Calculated properties

According to r2SCAN+D3(BJ), the (010) surface of RbTlTe (space group Pnma) (10.2 Å thin film) has an ionization potential of 3.90 eV. At the SevenNet-0 (machine-learned potential) level, the (110) surface of zinc-blende HgSe (8.8 Å thin film) shows a surface energy of 0.07 J/m2. At the DFT-PBEsol level, ZrTiSi4 (space group F222) shows a density of states within about 0.4 eV of the Fermi level of 0.349 states/eV per atom. According to DFT-PBE, Sb_{Sn} (8-fold site) in Co3Sn2S2 (space group R-3m) (25% Sb doping) has a net spin moment of the cell of 2.983 μB and a largest spin moment on one atom of 0.586 μB. At the MACE-MPA-0 (machine-learned potential) level, NiAs-type CrSb shows a volume of 21.2 Å³/atom. As measured, CrSb (P63/mmc) has a volume of 19.88 Å³/atom (diffraction). According to DFT-PBE, YSc2AlGa2N6 (space group Pmm2) has a density of 5.317 g/cm³, a mean distance to the nearest neighbour of 2.143 Å, a lattice constant a of 3.141 Å, a lattice constant b of 4.539 Å, a lattice constant c of 9.405 Å and a mean distance from Sc to its 6 nearest neighbours of 2.244 Å. At the DFT-PBE level, rh-In2O3 shows a computed smallest direct gap of 1.022 eV. When In2O3 (Ia-3) is measured, the band gap is 2.6 eV. According to DFT-PBE, the (111) surface of fluorite-type PtAl2 (space group Fm-3m) (6.8 Å thin film) (remark: doubtful: it includes the strain energy of another functional's geometry) has a surface energy of 1.25 J/m2.